Simulation summary

When trigonal Ti3S4Se2 in P3m1 is calculated with r2SCAN+D3(BJ), the calculated Eg is 0.0 eV. When chalcopyrite silver aluminum telluride (-1.6% uniaxial strain along [110]) is calculated with HLE16, the calculated Eg is 1.9 eV. Measurements on unstrained AgAlTe2 (I-42d) find a band gap of 2.3 eV. When cubic barium magnesium germanide Ba3Mg5Ge4 in P-43m is calculated with SOGGA, the calculated Eg is 0.0 eV. We ran HSE on trigonal B2NP in P3m1 and found that its calculated Eg is 1.2 eV.